Simulation summary

[rev-vdW-DF2] Li2BiSbSe4 in P2/m (remark: without LO-TO splitting): highest phonon wavenumber at q = 0 (without LO–TO splitting) = 240 1/cm
[r2SCANh] ZnAuCsTe2 in Cmme: calculated electronic band gap = 2.23 eV
[vdW-DF-cx] alpha-N in Pa-3: calculated minimum direct band gap = 6.995 eV; vs experiment: N2 (Pa-3): optical gap 8.5 eV (film, 6 K, VUV absorption)
[r2SCAN] ordered Mg0.5Zn0.5Te in P-4m2, -1.2% uniaxial strain along [001]: average lattice thermal conductivity at 300 K = 12.35 W/m·K, κL perpendicular to c at 300 K = 12.92 W/m·K, lattice thermal conductivity in the c direction at 300 K = 11.20 W/m·K, orientation-averaged phonon thermal conductivity at 300 K for isotopically pure material = 12.85 W/m·K